According to Tersoff (force field), GeSi2 in Imma, #74 (3 GPa) has an average volume per atom of 20 Å3/atom.
According to PET-OMAD-S (machine-learned potential), VTiCN in P4/mmm, #123 (-2% strain applied along the [001] axis) has an average volume per atom of 9 Å3/atom.
Experiment gives BaZnO2 (P3121) a volume of 17.00 Å³/atom (diffraction). According to PBEsol, BaZnO2 in P3121, #152 has an average volume per atom of 17 Å3/atom.
When SiO2 (P3121) at ambient pressure is measured, the volume is 12.58 Å³/atom (diffraction). According to PET-OMat-S+D3(BJ) (machine-learned potential), SiO2 in C2 (at 5 GPa) has an average volume per atom of 15 Å3/atom.
According to PBEsol, NaLiHgTe2 in P-4m2, #115 has an average volume per atom of 30 Å3/atom.
At the GFN1-xTB (tight binding) level, Al2PAs in R3m (at 4 GPa) shows an average volume per atom of 20 Å3/atom.
According to PBE, HfMoN2 in P-3m1, #164 ((11-20) plane strained biaxially by -1%) has an average volume per atom of 11 Å3/atom.
According to PBE, GeSi3 in R3 has an average volume per atom of 21 Å3/atom.
According to PBE+D3(BJ), ScTaSe2Te2 in P3m1, #156 (-1% strain applied along the [11-20] axis) has an average volume per atom of 25 Å3/atom.
According to PBE, CuCoS2 in P-6m2, #187 has an average volume per atom of 16 Å3/atom.
At the PET-MAD-S 1.6+D3(BJ) (machine-learned potential) level, cubic GaSb ((001) plane strained biaxially by -1%) shows an average volume per atom of 28 Å3/atom.
At the MACE-MPA-0+D3(BJ) (machine-learned potential) level, Na4RuIrO6 in C2 (+1% uniaxial strain along [100]) shows an average volume per atom of 11 Å3/atom.